{"formula": "Zr3AuGa", "sg": "Pmc21, orthorhombic", "xc": "r²SCAN", "volume [Å³/atom]": 20.6}
{"formula": "NaAgMgGeO4", "sg": "Pc, monoclinic", "xc": "r²SCAN", "volume [Å³/atom]": 13.6}
{"formula": "Pd2PtCu4", "sg": "R-3m, rhombohedral", "xc": "r²SCAN", "volume [Å³/atom]": 13.2}
{"formula": "CaAg2O4", "sg": "I41/a", "xc": "r²SCAN", "volume [Å³/atom]": 12.7}
{"formula": "Si15As16P2S15", "sg": "P1", "xc": "rev-vdW-DF2", "volume [Å³/atom]": 22.9}
{"formula": "VMoO3", "sg": "R-3, rhombohedral", "xc": "r2SCAN+U", "volume [Å³/atom]": 11.0}
{"formula": "Ag3TaO4", "sg": "I-43m", "xc": "r²SCAN", "volume [Å³/atom]": 13.4}
{"formula": "Nd2MoTe4O14", "sg": "P-1, triclinic", "xc": "r²SCAN", "volume [Å³/atom]": 16.1, "observed": "volume = 15.83 Å³/atom (293 K, diffraction)"}
{"formula": "HgZn3Te4", "sg": "I-42m", "xc": "r2SCAN+rVV10", "volume [Å³/atom]": 29.7}
{"formula": "K2TlIn9Ga6O24", "sg": "C2/m, monoclinic", "xc": "r²SCAN", "volume [Å³/atom]": 12.4}
{"formula": "Fe4Pt4Ge", "sg": "I4/mmm, tetragonal", "xc": "r²SCAN", "volume [Å³/atom]": 13.9}
{"formula": "KPd2GaSe4", "sg": "P4/nmm, tetragonal", "xc": "HSE06", "volume [Å³/atom]": 26.9}